Simulation summary

With r2SCAN+U shifted to the HSE06 gap, we obtain for AgCoPtO$_4$ (space group Imma, no. 74) a refractive index at 589 nm (along a) of 2.80, a refractive index at 589 nm (along b) of 3.04 and a refractive index at 589 nm (along c) of 2.99.

With r2SCAN shifted to the HSE06 gap, we obtain for K6Ti2O7 (space group P21/c) a refractive index at 589 nm (along b) of 1.68, a refractive index at 589 nm (at 49° from c) of 1.70 and a refractive index at 589 nm (at 15° from a) of 1.72.

Calculations on RbTlIBr (space group P4/mmm) with r2SCAN shifted to the HSE06 gap+SOC yield a refractive index at 589 nm (across c) of 2.02 and a refractive index at 589 nm (along c) of 2.26.

With r2SCAN+rVV10 shifted to the HSE06 gap, we obtain for C12H24MnN10O8 (space group P-1) a refractive index at 589 nm (at 44° from b) of 1.47, a refractive index at 589 nm (at 35° from c) of 1.73 and a refractive index at 589 nm (at 27° from a) of 1.83.

Calculations on Ba₂RuF₈ (space group C2/m, monoclinic) with r2SCAN shifted to the HSE06 gap yield a refractive index at 589 nm (along b) of 1.52, a refractive index at 589 nm (at 48° from c) of 1.55 and a refractive index at 589 nm (at 28° from a) of 1.59.

Calculations on ScInGeBr6 (space group P312) with r2SCAN+rVV10 shifted to the HSE06 gap yield a refractive index at 589 nm (across c) of 2.34 and a refractive index at 589 nm (along c) of 2.28.

With r2SCAN+U shifted to the HSE06 gap, we obtain for Mg$_4$Co$_5$Te$_3$O$_{18}$ (space group C2/c, no. 15) a refractive index at 589 nm (perpendicular to the bc plane) of 1.91, a refractive index at 589 nm (along c) of 1.94 and a refractive index at 589 nm (along b) of 1.95.

With r2SCAN+rVV10 shifted to the HSE06 gap, we obtain for Ce$_2$SeCl$_2$F$_2$ (space group R$\bar{3}$m, no. 166) a refractive index at 589 nm (across c) of 1.94 and a refractive index at 589 nm (along c) of 1.95.

Calculations on cesium copper trichloride (space group P6$_1$22, no. 178) with r2SCAN+rVV10 shifted to the HSE06 gap yield a refractive index at 589 nm (across c) of 1.87 and a refractive index at 589 nm (along c) of 1.91. In the lab, CsCuCl3 (P6122) shows a refractive index of 1.75 (powder, at 589 nm, in the basal plane, grain immersion) and a refractive index of 1.885 (powder, at 589 nm, along c, grain immersion).

With r2SCAN+rVV10 shifted to the HSE06 gap, we obtain for CsTlHgCl$_6$ (space group P312, no. 149) a refractive index at 589 nm (across c) of 1.83 and a refractive index at 589 nm (along c) of 1.82.

Calculations on rhodium(III) bromide (space group C2/m, no. 12) with r2SCAN+rVV10 shifted to the HSE06 gap yield a refractive index at 589 nm (nearly perpendicular to the ab plane) of 2.57, a refractive index at 589 nm (along b) of 2.80 and a refractive index at 589 nm (at 4° from a) of 2.80.

Calculations on AgHgBr$_3$ (space group Cmc2$_1$, no. 36) with r2SCAN+rVV10 shifted to the HSE06 gap yield a refractive index at 589 nm (along a) of 2.19, a refractive index at 589 nm (along b) of 2.19 and a refractive index at 589 nm (along c) of 2.32.

Calculations on K2PbF6 (space group P-3m1) with r2SCAN shifted to the HSE06 gap yield a refractive index at 589 nm (across c) of 1.54 and a refractive index at 589 nm (along c) of 1.50.

With r2SCAN+U+rVV10 shifted to the HSE06 gap, we obtain for C$_6$H$_{12}$CaMnO$_{12}$ (space group C2/c, no. 15) a refractive index at 589 nm (along a) of 1.51, a refractive index at 589 nm (along b) of 1.62 and a refractive index at 589 nm (perpendicular to the ab plane) of 1.68.

Calculations on CuScAs₂O₇ (space group C2, monoclinic) with r2SCAN shifted to the HSE06 gap yield a refractive index at 589 nm (at 28° from a) of 1.86, a refractive index at 589 nm (along b) of 2.02 and a refractive index at 589 nm (at 42° from c) of 2.08.

Calculations on KH$_2$At (space group P2$_1$/m, no. 11) with r2SCAN shifted to the HSE06 gap+SOC yield a refractive index at 589 nm (nearly perpendicular to the ab plane) of 1.74, a refractive index at 589 nm (at 9° from a) of 1.78 and a refractive index at 589 nm (along b) of 1.80.

Calculations on La$_2$SnO$_5$ (space group Pbam, no. 55) with r2SCAN shifted to the HSE06 gap yield a refractive index at 589 nm (along a) of 2.08, a refractive index at 589 nm (along b) of 2.17 and a refractive index at 589 nm (along c) of 2.19.

Calculations on NaAgSn$_2$Br$_6$ (space group R3, no. 146) with r2SCAN+rVV10 shifted to the HSE06 gap yield a refractive index at 589 nm (across c) of 2.32 and a refractive index at 589 nm (along c) of 2.28.

With r2SCAN shifted to the HSE06 gap, we obtain for protactinium pentoxide (space group C2/c, no. 15) a refractive index at 589 nm (along c) of 1.98, a refractive index at 589 nm (along b) of 2.04 and a refractive index at 589 nm (perpendicular to the bc plane) of 2.10.

With r2SCAN shifted to the HSE06 gap+SOC, we obtain for PbGaF$_5$ (space group I4/m, no. 87) a refractive index at 589 nm (across c) of 1.67 and a refractive index at 589 nm (along c) of 1.69.

With r2SCAN+rVV10 shifted to the HSE06 gap, we obtain for RbPbBr$_2$Cl (space group I4/mcm, no. 140) a refractive index at 589 nm (across c) of 2.11 and a refractive index at 589 nm (along c) of 2.04.

With r2SCAN+rVV10 shifted to the HSE06 gap, we obtain for C$_{12}$H$_9$BrN$_4$O (space group P$\bar{1}$, no. 2) a refractive index at 589 nm (at 30° from b) of 1.55, a refractive index at 589 nm (at 28° from a) of 1.98 and a refractive index at 589 nm (at 36° from c) of 2.51.

Calculations on Tl$_4$Nd$_3$DyS$_8$ (space group R$\bar{3}$m, no. 166) with r2SCAN+rVV10 shifted to the HSE06 gap yield a refractive index at 589 nm (across c) of 2.76 and a refractive index at 589 nm (along c) of 2.81.

With r2SCAN+rVV10 shifted to the HSE06 gap, we obtain for TlF$_5$ (space group Cm, no. 8) a refractive index at 589 nm (at 11° from c) of 1.54, a refractive index at 589 nm (along b) of 1.65 and a refractive index at 589 nm (at 34° from a) of 1.75.

Calculations on potassium lead tribromide (space group Cmcm, no. 63) with r2SCAN shifted to the HSE06 gap+SOC yield a refractive index at 589 nm (along a) of 2.18, a refractive index at 589 nm (along b) of 2.15 and a refractive index at 589 nm (along c) of 2.21.

Calculations on Cs2CuAuBr2Cl4 (space group I4/mmm) with r2SCAN+rVV10 shifted to the HSE06 gap yield a refractive index at 589 nm (across c) of 1.06 and a refractive index at 589 nm (along c) of 2.13.

Calculations on K$_3$(B$_{12}$H$_{12}$)Br (space group R$\bar{3}$m, no. 166) with r2SCAN shifted to the HSE06 gap yield a refractive index at 589 nm (across c) of 1.80 and a refractive index at 589 nm (along c) of 1.79.

With r2SCAN+rVV10 shifted to the HSE06 gap, we obtain for CrTiV$_2$O$_{10}$ (space group P$\bar{4}$m2, no. 115) a refractive index at 589 nm (across c) of 2.57 and a refractive index at 589 nm (along c) of 2.31.

Calculations on CrH$_2$F$_2$ (space group C2/m, no. 12) with r2SCAN+U+rVV10 shifted to the HSE06 gap yield a refractive index at 589 nm (along c) of 1.43, a refractive index at 589 nm (along b) of 1.46 and a refractive index at 589 nm (perpendicular to the bc plane) of 1.47.

With r2SCAN shifted to the HSE06 gap, we obtain for SrAl2O4 (space group Pnma) a refractive index at 589 nm (along a) of 1.82, a refractive index at 589 nm (along b) of 1.81 and a refractive index at 589 nm (along c) of 1.80. In the lab, SrAl2O4 (P21) shows a refractive index of 1.663 (at 589 nm, greatest principal value) and a refractive index of 1.649 (at 589 nm, least principal value).

With r2SCAN+rVV10 shifted to the HSE06 gap, we obtain for Ba₆Rh₂AsBr₃ (space group C2/m, monoclinic) a refractive index at 589 nm (at 35° from c) of 3.20, a refractive index at 589 nm (along b) of 3.33 and a refractive index at 589 nm (at 53° from a) of 3.41.

Calculations on C4H12N14O2 (space group P21/c) with r2SCAN+rVV10 shifted to the HSE06 gap yield a refractive index at 589 nm (at 14° from a) of 1.56, a refractive index at 589 nm (along b) of 1.88 and a refractive index at 589 nm (at 23° from c) of 1.92.